At the WC level, Ni$_2$BaGeSi (I4mm) (remark: doubtful: it includes the strain energy of another functional's geometry) shows a formation energy of -0.50 eV/atom.
At the EAM (force field) level, Ni$_5$Fe$_2$ (R-3m) ((11-20) in-plane biaxial strain of +1.5%) shows an atomic volume of 11.1 Å³ per atom.
At the WC level, NbW$_2$HfC$_4$ (Pmm2) shows a D(E) averaged from about 0.2 eV below to about 0.2 eV above E$_F$ of 0.617 states/eV per atom.
According to rev-vdW-DF2, Si$_2$O$_3$H$_2$ (R-3) has an atomic volume of 12.4 Å³ per atom. Measurements on it find a volume of 12.79 Å³/atom (100 K, diffraction).